InGa5B2Sb8 (R3m), -2% uniaxial strain along [11-20]
functional: DFT-r2SCAN
mean atomic volume: 26.6 Å^3/atom

Ni$_{4}$Al$_{3}$Ge (Im$\bar{3}$m)
functional: DFT-r2SCAN
mean atomic volume: 11.8 Å^3/atom

Y$_{2}$NbVO$_{8}$ (I$\bar{4}$m2)
functional: DFT-r2SCAN
mean atomic volume: 14.0 Å^3/atom

TeF6 (Im-3m), at 8 GPa
functional: DFT (LDA)
mean atomic volume: 14.2 Å^3/atom

Fe$_{3}$NiCo$_{2}$ (Cmmm)
functional: DFT-HSE06
remark: doubtful: the cell isn't fully relaxed
mean atomic volume: 11.9 Å^3/atom

MgSe$_{2}$ (C2/m)
functional: DFT-PBEsol
mean atomic volume: 24.2 Å^3/atom

PdIn (Pm-3m), +1% biaxial strain in the (111) plane
functional: DFT-r2SCAN
mean atomic volume: 17.6 Å^3/atom

TiW$_{2}$ (P$\bar{3}$m1)
functional: DFT-PBEsol
mean atomic volume: 15.6 Å^3/atom

BaWSe$_{4}$ (I4$_{1}$/amd), +1% biaxial strain parallel to (001)
functional: DFT-PBEsol
mean atomic volume: 35.5 Å^3/atom

SrAgZn$_{2}$Si$_{2}$ (P$\bar{3}$m1)
functional: DFT (LDA)
mean atomic volume: 18.2 Å^3/atom

ordered BeS$_{0.5}$Se$_{0.5}$ (P$\bar{4}$m2), +2% biaxial strain parallel to (100)
functional: DFT-r2SCAN
mean atomic volume: 16.3 Å^3/atom

Ge$_{3}$C (P3m1), -1.6% biaxial strain parallel to (10$\bar{1}$0)
functional: DFT-r2SCAN
mean atomic volume: 16.7 Å^3/atom

B$_{5}$N$_{3}$As$_{2}$ (Amm2)
functional: DFT-PBEsol
mean atomic volume: 10.8 Å^3/atom

RbOsF$_{6}$ (R$\bar{3}$m)
functional: DFT (LDA)
mean atomic volume: 14.6 Å^3/atom

In3Al2P2Sb3 (R3m)
functional: optB88-vdW
mean atomic volume: 30.0 Å^3/atom

Ni$_{2}$CuIn (P4/mmm)
functional: HSE12s
mean atomic volume: 13.0 Å^3/atom

NaRbSe (P4/nmm)
functional: SCAN
mean atomic volume: 33.7 Å^3/atom

Cu$_{2}$MnSiS$_{3}$Te (Cm)
functional: DFT (LDA)
remark: not the ground state
mean atomic volume: 19.1 Å^3/atom

TiNbSi$_{4}$C$_{6}$ (Pmm2)
functional: r²SCAN-L
mean atomic volume: 11.4 Å^3/atom

2H delafossite copper aluminum oxide
functional: DFT-r2SCAN
mean atomic volume: 9.9 Å^3/atom
experiment: volume = 9.99 Å³/atom (diffraction)

WGaAl$_{2}$ (I4/mmm)
functional: DFT-PBEsol
mean atomic volume: 14.8 Å^3/atom

CaZnSe$_{2}$ (R$\bar{3}$m)
functional: HISS
mean atomic volume: 22.2 Å^3/atom

ordered Sr$_{0.5}$Ca$_{0.5}$GeSe$_{2}$ (P2/m), -2.4% biaxial strain parallel to (001)
functional: DFT-r2SCAN
mean atomic volume: 25.0 Å^3/atom

AgI (silver iodide) (Fm$\bar{3}$m)
functional: GFN1-xTB (tight binding)
mean atomic volume: 28.9 Å^3/atom
experiment: AgI (P6mm): volume = 34.45 Å³/atom (diffraction)

AgAlS$_{2}$ (silver aluminum sulfide) (P$\bar{4}$m2), under 1 GPa pressure
functional: r²SCAN+D3(BJ)-ATM
mean atomic volume: 20.7 Å^3/atom
experiment: AgAlS2 (P3m1) at ambient pressure: volume = 18.14 Å³/atom (diffraction)

Fe$_{5}$Pb (P$\bar{3}$m1)
functional: DFT-PBEsol
mean atomic volume: 13.0 Å^3/atom

Ti3W5 (Im-3m)
functional: DFT-r2SCAN
mean atomic volume: 15.8 Å^3/atom

CsSr$_{2}$O$_{6}$I (R3)
functional: DFT-PBEsol
mean atomic volume: 17.8 Å^3/atom

Hf$_{2}$ZrS$_{6}$ (Cm), uniaxial [100] strain of -1%
functional: SOGGA
mean atomic volume: 21.4 Å^3/atom

CdNbCu$_{4}$ (F$\bar{4}$3m)
functional: DFT-r2SCAN
mean atomic volume: 13.7 Å^3/atom

Sr$_{2}$AgAs (R$\bar{3}$m)
functional: DFT (LDA)
remark: doubtful: it relaxed to a cell whose proportions differ from the given one's by over 8%
mean atomic volume: 30.6 Å^3/atom

K2CdGeS4 (I-4)
functional: DFT (LDA)
mean atomic volume: 25.1 Å^3/atom